First-principles data

crystal; space group; case; theory; remark; calculated band gap E_g [eV]; experimental value
BN; F-43m; -1.5% biaxial strain in the (111) plane; GW (G0W0@PBE); -; 6.07; unstrained BN (cubic, F-43m): band gap 6.17 eV (single crystal, indirect, estimated from luminescence, cathodoluminescence)
NiAuSn₈; C222; uniaxial [001] strain of +1.5%; DFT (PBE); -; 0.00; -
W₂Se₃S; Cm; under biaxial strain of +3% in the (100) plane; optB88-vdW; -; 0.60; -
Hg4SSe2Te; Amm2; -; DFT (LDA); -; 0.00; -
In₃AlPAs₃; P3m1; -; HSE03; -; 0.92; -
Pb₃ZrTi₂O₉; Pm; -; DFT (LDA); -; 1.98; -
gamma-GaSe; R3m; under biaxial strain of -1.2% in the (0001) plane; r²SCAN+D3(BJ); -; 1.62; unstrained GaSe (R3m): band gap 2.01 eV (295 K, photoluminescence peak)
Ga₃Al₄As₇; R3m; R3m configuration, 29% heteroatomic pairs; WC; -; 0.66; -
LaYO₃; P3m1; -; GW (G0W0@PBE); -; 5.77; -
In4Se3S; P3m1; -; GW (G0W0@PBEsol); -; 1.07; -
Ga₈Se₇S; P3m1; under biaxial strain of +1% in the (0001) plane; DFT (LDA); -; 0.34; -
Ba₂ScTaO₆; P4/mmm; -; HSEsol; -; 2.30; Ba2ScTaO6 (Fm-3m): band gap 4.66 eV (powder, diffuse reflectance)
ScBi₂GaO₆; R3; -1.5% strain along [0001], no Poisson relaxation; B3LYP; -; 4.64; -
In₅GaSb₆; Pm; uniaxial [010] strain of +2.4%; hybrid DFT (HSE06); doubtful: the step to a band edge, which was taken from another method's bands, may not hold here; 0.25; -
BaLaMn₂O₆; P4/mmm; ferromagnetic; DFT (PBE); -; 0.00; -
Al3AsSb2; P3m1; -3% biaxial strain in the (10-10) plane; GW (G0W0@PBE); -; 0.94; -
α-Si₃N₄; -; under biaxial strain of -1% in the (112̄0) plane; HSE06@PBE; -; 6.02; unstrained Si3N4 (P31c): optical gap 5.6 eV (powder, diffuse reflectance edge)
Ta2Te; P-3m1; -; DFT (LDA); -; 0.00; -
GeO; P4/nmm; -; GW (G0W0@PBE); -; 1.31; -
Pb₂SSe; R3̄m; at a pressure of 0.5 GPa; HSE06@PBE; -; 0.55; PbS0.5Se0.5 (alloy, Fm-3m) at ambient pressure: band gap 0.33 eV (300 K)
In₃GaTeSe₃; Pm; -; PBE0@PBE; -; 1.52; -
Se; P2₁/c; -; PBE0@PBE; -; 2.66; band gap 1.74 eV (β)
In₄PSb₃; Amm2; -; revTPSS; -; 0.00; -
gamma-Zn₃P₂O₈; -; -; PBE+D3; -; 3.78; -